First-principles data

zincite (zinc(II) oxide) by PBE => mean atomic volume 12 A^3/atom; vs experimental value: volume = 11.90 Å³/atom (293 K, diffraction)
hcp elemental silver, +3% uniaxial strain along [1-100] by r²SCAN => mean atomic volume 18 A^3/atom; vs experimental value: unstrained Ag (P63/mmc): volume = 17.81 Å³/atom (diffraction)
w-boron nitride by r2SCAN+D3(BJ) => mean atomic volume 6 A^3/atom; vs experimental value: BN (F-43m): volume = 5.91 Å³/atom (diffraction)
GaSrGeH in P3m1, +1.5% biaxial strain in the (0001) plane by WC => mean atomic volume 19 A^3/atom